Volume: calculated and measured

Mn3V2Si3O12 (Ia-3d). Calculations give 10.39 Å³/atom with r2SCAN+U. Experiment gives 10.35 Å³/atom (diffraction).

Chevrel-phase NaMo6Se8. Calculations give 21.48 Å³/atom with MACE-MPA-0 (machine-learned potential), 20.85 Å³/atom with r2SCAN+rVV10, 21.65 Å³/atom with PET-OMat-S (machine-learned potential), 20.23 Å³/atom with DFT-PBEsol, 20.23 Å³/atom with GFN1-xTB (tight binding), 19.61 Å³/atom with DFT (LDA), 21.43 Å³/atom with PET-MAD-S 1.6 (machine-learned potential) and 21.43 Å³/atom with DFT-r2SCAN. Experiment gives 20.66 Å³/atom (300 K, diffraction).

LaF3 (P-3c1). Calculations give 13.69 Å³/atom with DFT-r2SCAN and 13.51 Å³/atom with r2SCAN+rVV10. Experiment gives 13.80 Å³/atom (diffraction) and 13.69 Å³/atom (diffraction).

BaYCo2O5 (P4/mmm). Calculations give 12.46 Å³/atom with r2SCAN+U+rVV10, 12.59 Å³/atom with r2SCAN+U and 12.48 Å³/atom with DFT-PBE. Experiment gives 12.61 Å³/atom (diffraction).

GdTaO4 (P2/c). Calculations give 13.01 Å³/atom with CHGNet 0.3.0 (machine-learned potential), 12.58 Å³/atom with r2SCANh, 12.46 Å³/atom with DFT-PBEsol, 13 Å³/atom with SevenNet-0 (machine-learned potential), 12.54 Å³/atom with HSE12s, 12.63 Å³/atom with DFT-r2SCAN, 12.94 Å³/atom with DFT-PBE and 12.66 Å³/atom with DFT-HSE06. Measurements give 12.61 Å³/atom (diffraction).

PbSnO3 (Fd-3m). Calculations give 14.95 Å³/atom with DFT-PBEsol, 14.61 Å³/atom with HISS, 14.98 Å³/atom with r2SCAN+SOC, 14.97 Å³/atom with DFT-r2SCAN, 14.9 Å³/atom with DFT-HSE06, 14.91 Å³/atom with r2SCAN+rVV10, 15.3 Å³/atom with rev-vdW-DF2 and 14.58 Å³/atom with DFT (LDA). In the lab it is 15.39 Å³/atom (diffraction).

rock-salt CsF (Fm-3m). Calculations give 27.75 Å³/atom with SevenNet-l3i5+D3(BJ) (machine-learned potential), 27.99 Å³/atom with DFT-HSE06, 24.53 Å³/atom with DFT (LDA), 26.65 Å³/atom with WC, 27.19 Å³/atom with DFT-r2SCAN, 28.52 Å³/atom with DFT-PBE, 27.8 Å³/atom with PBE+SOC and 27.9 Å³/atom with PBE0. Experiment gives 27.11 Å³/atom (diffraction).

K2AgP (Cmcm). Calculations give 27.39 Å³/atom with DFT-PBEsol, 28.08 Å³/atom with DFT-r2SCAN, 28.67 Å³/atom with DFT-HSE06, 25.75 Å³/atom with DFT (LDA), 29.03 Å³/atom with DFT-PBE, 27.42 Å³/atom with r2SCAN+rVV10, 27.55 Å³/atom with WC and 27.27 Å³/atom with PET-OMAD-S (machine-learned potential). Measurements give 28.14 Å³/atom (diffraction).

C6H8Cu2Mo3N6O10 (P-1). Calculations give 11.08 Å³/atom with r2SCAN+rVV10. Measurements give 11.45 Å³/atom (293 K, diffraction).

Ba6SbB3S12 (P21/c). Calculations give 26.09 Å³/atom with DFT-HSE06, 23.7 Å³/atom with DFT (LDA), 26.38 Å³/atom with DFT-PBE, 26.98 Å³/atom with LAK, 24.59 Å³/atom with DFT-PBEsol, 26.04 Å³/atom with DFT-r2SCAN, 26.03 Å³/atom with PBE0 and 25.66 Å³/atom with r2SCAN+D4. Experiment gives 25.59 Å³/atom (293 K, diffraction).

PdPb2 (I4/mcm). Calculations give 24.37 Å³/atom with DFT-PBE, 23.52 Å³/atom with WC, 23.56 Å³/atom with PET-MAD-S 1.6 (machine-learned potential), 23.76 Å³/atom with rev-vdW-DF2, 22.91 Å³/atom with DFT-PBEsol, 23.47 Å³/atom with PBE0, 27.69 Å³/atom with vdW-DF2 and 25 Å³/atom with revPBE. Measurements give 22.95 Å³/atom (diffraction).

CdVO3 (Pnma). Calculations give 13.21 Å³/atom with r2SCAN+rVV10, 13.36 Å³/atom with DFT-PBEsol, 14.23 Å³/atom with PBE+U, 14.18 Å³/atom with PET-OMat-S (machine-learned potential), 13.42 Å³/atom with DFT-r2SCAN, 13.99 Å³/atom with DFT-PBE, 13.44 Å³/atom with r2SCAN+U and 13.51 Å³/atom with DFT-HSE06. Measurements give 13.39 Å³/atom (diffraction).